crystal  space group  system  observed  functional  result
ordered In0.8Ga0.2P  Imm2  -3.6% uniaxial strain along [001]  -  DFT-PBEsol  volume 24.0 Å³/atom
PtInAl  F-43m  -  -  DFT-PBEsol  elastic constant C44 28.74 GPa
L12 FeNi3  Pm-3m  +0.5% uniaxial strain along [111]  unstrained FeNi3 (Pm-3m): volume = 11.14 Å³/atom (diffraction)  EAM (force field)  volume 10.4 Å³/atom
NbMoCo6  P4/mmm  -  -  RPBE  density of states within about 0.2 eV of the Fermi level 0.833 states/eV per atom; spin polarisation near the Fermi level -1.62 %; largest spin moment on one atom 0.408 μB
Sn2GeSiO8  P2  -  -  DFT-r2SCAN  mean electron mass 0.26 m_e
ordered Sn0.5Ge0.5O2  Cmmm  -  -  WC  calculated band gap 0.54 eV
Mg5ZnO6  C2/m  +1.5% biaxial strain in the (010) plane  -  SevenNet-l3i5 (machine-learned potential)  energy relative to the unstrained cell 4.238 meV/atom; mean in-plane stress, positive in tension 4.591 GPa
AgAlSSe  Cc  -  -  mBJ  mean electron mass 0.25 m_e